Task: estimate the r²SCAN+D3(BJ) result for a silicon substitutional on gallium (Si_Ga) (site 2 of 4) in delta-GaSe (space group P63mc, no. 186) (substituted fraction x = 1/24) (remark: doubtful).
Answer: computed widest gap near the Fermi level 1.042 eV
Measurements on GaSe (P63mc) find a band gap of 3.0 eV (film, 2 layers, 77 K, scanning tunnelling spectroscopy).

Task: estimate the HSE06+D3(BJ) result for a sodium substitutional on bismuth (Na_Bi) (6-fold site) in laitakarite (Bi4Se3) (substituted fraction x = 1/16).
Answer: computed widest gap near the Fermi level 0.226 eV and computed gap between filled and empty levels 0.000 eV

Task: estimate the HSE06 hybrid DFT result for a bismuth substitutional on tellurium (Bi_Te) (next to 3 Ga) in a sheet of In2Ga4Te3S3 (substituted fraction x = 1/9).
Answer: computed widest gap near the Fermi level 1.423 eV and computed gap between filled and empty levels 0.000 eV

Q: What does HSE06 hybrid DFT give for an indium substitutional on germanium (In_Ge) in GeSe2 (space group I-42d, no. 122) (substituted fraction x = 1/16)?
A: The computed widest gap near the Fermi level is 2.517 eV and the computed gap between filled and empty levels is 0.000 eV.
In the lab, undoped GeSe2 (amorphous) shows an optical gap of 2.2 eV (optical absorption).

Task: estimate the WC result for LT-TiPtGe.
Answer: computed widest gap near the Fermi level 0.936 eV and computed gap between filled and empty levels 0.936 eV

Q: What does HSE06 hybrid DFT give for tetragonal SrMoO4?
A: The computed widest gap near the Fermi level is 5.413 eV and the computed gap between filled and empty levels is 5.413 eV.

Task: estimate the HSE06 hybrid DFT result for magnesium cadmium zinc telluride (MgCdZn4Te6) (space group P1, no. 1).
Answer: computed widest gap near the Fermi level 2.156 eV and computed gap between filled and empty levels 2.156 eV

Q: What does DD-RSH-CAM give for a nitrogen substitutional on oxygen (N_O) (next to 3 Mg and 1 Zn) in ordered Mg0.5Zn0.5O (space group Pmc21, no. 26) (substituted fraction x = 1/16) (remark: doubtful)?
A: The computed widest gap near the Fermi level is 4.074 eV.
In experiments on Mg0.5Zn0.5O (alloy), the band gap is 4.5 eV (film, metastable solid solution).

Q: What does N12-SX give for a tin substitutional on bismuth (Sn_Bi) (site 2 of 2) in lanthanum scandium bismuth oxide (LaScBi2O6) (space group R3, no. 146) (substituted fraction x = 1/6)?
A: The computed widest gap near the Fermi level is 1.744 eV, the computed gap between filled and empty levels is 1.609 eV, the net spin moment of the cell is 1 μB and the largest spin moment on one atom is 0.401 μB.

Q: What does r²SCAN+rVV10 give for Rb2CaThSe4 (space group P2/m)?
A: The computed widest gap near the Fermi level is 2.369 eV and the computed gap between filled and empty levels is 2.369 eV.

Task: estimate the vdW-DF-cx result for H4Mn2P2SO9 (space group P1, no. 1) (middle dopant pair) (remark: not the ground state).
Answer: computed widest gap near the Fermi level 0.578 eV and computed gap between filled and empty levels 0.172 eV

Q: What does HSE06 hybrid DFT give for a neutral Zn vacancy (next to 2 Se and 2 Te) in HgZnSeTe (space group P1) (32-atom cell) (remark: doubtful: the run may have ended in a false, metastable or unconverged electronic or spin state)?
A: The computed widest gap near the Fermi level is 0.833 eV and the computed gap between filled and empty levels is 0.000 eV.

Task: estimate the SCAN+rVV10 result for an iron substitutional on silicon (Fe_Si) in chalcopyrite ZnSiP2 (space group I-42d, no. 122) (substituted fraction x = 1/8).
Answer: computed widest gap near the Fermi level 0.598 eV and computed gap between filled and empty levels 0.598 eV
As measured, undoped ZnSiP2 (chalcopyrite, I-42d) has a band gap of 2.07 eV.

Task: estimate the HISS result for a lead substitutional on lithium (Pb_Li) in sodium lithium ruthenium oxide (Na2Li2RuO4) (space group C2/m, no. 12) (substituted fraction x = 1/6) (remark: not the ground state; doubtful).
Answer: computed widest gap near the Fermi level 1.195 eV

Q: What does HSE06 hybrid DFT give for a silicon substitutional on nitrogen (Si_N) (6-fold site) in yttrium zinc nitride (YZn3N3) (space group P63/mmc, no. 194) (4.17% Si-doped)?
A: The computed widest gap near the Fermi level is 0.748 eV and the computed gap between filled and empty levels is 0.000 eV.

Q: What does HSEsol give for LiNbO3-type ZnTiO3 (space group R3c)?
A: The computed widest gap near the Fermi level is 4.537 eV and the computed gap between filled and empty levels is 4.537 eV.
Measurements on ZnTiO3 (R-3) find a band gap of 3.1 eV.

Task: estimate the r²SCAN+rVV10 result for CoCNO2H5Cl2 (space group C2/c) (remark: doubtful).
Answer: computed widest gap near the Fermi level 1.690 eV and computed gap between filled and empty levels 1.690 eV

Q: What does HSE06 hybrid DFT give for a chlorine substitutional on selenium (Cl_Se) (site 1 of 3) in BaYBSe4 (space group P21/m, no. 11) (substituted fraction x = 1/16)?
A: The computed widest gap near the Fermi level is 1.055 eV, the computed gap between filled and empty levels is 1.055 eV, the net spin moment of the cell is 1 μB and the largest spin moment on one atom is 0.252 μB.

Task: estimate the r2SCAN meta-GGA result for a cadmium substitutional on potassium (Cd_K) in KIO3 (space group R3c, no. 161) (substituted fraction x = 1/6).
Answer: computed widest gap near the Fermi level 2.833 eV and computed gap between filled and empty levels 0.000 eV
When undoped KIO3 (P1) is measured, the optical gap is 4.02 eV (single crystal, 298 K, optical absorption edge).

Q: What does DD-r²SCANH give for a neutral hydrogen interstitial defect (H_i) in Cs2LiPO4 (space group Cmc21, no. 36) (32 atoms/cell) (remark: doubtful: a hybrid seldom loses a moment, so this one has probably kept a false state from its start)?
A: The computed widest gap near the Fermi level is 6.805 eV, the computed gap between filled and empty levels is 0.000 eV, the net spin moment of the cell is 0.000 μB and the largest spin moment on one atom is 0.000 μB.

Task: estimate the DFT-LDA result for Te substituting for Se (site 3 of 6) in HfPt4S4Se6 (space group Cm) (1 in 12).
Answer: computed widest gap near the Fermi level 0.268 eV and computed gap between filled and empty levels 0.268 eV

Task: estimate the HSE06 hybrid DFT result for ordered Cd0.625Hg0.375Se0.75Te0.25 (space group P1, no. 1).
Answer: computed widest gap near the Fermi level 0.654 eV and computed gap between filled and empty levels 0.654 eV

Q: What does DD-r²SCANH give for a phosphorus substitutional on selenium (P_Se) (2-fold site) in Na2ZnGe2Se6 (space group Fmmm, no. 69) (substituted fraction x = 1/24)?
A: The computed widest gap near the Fermi level is 1.777 eV, the computed gap between filled and empty levels is 1.777 eV, the net spin moment of the cell is 1 μB and the largest spin moment on one atom is 0.369 μB.
Measurements on undoped Na2ZnGe2Se6 (tetragonal) find a band gap of 2.36 eV.

Task: estimate the HSE06 hybrid DFT result for a calcium substitutional on sodium (Ca_Na) in sodium silver bismuth bromide (NaAg2BiBr6) (space group R3, no. 146) (substituted fraction x = 1/4).
Answer: computed widest gap near the Fermi level 2.894 eV, net spin moment of the cell 1 μB and largest spin moment on one atom 0.145 μB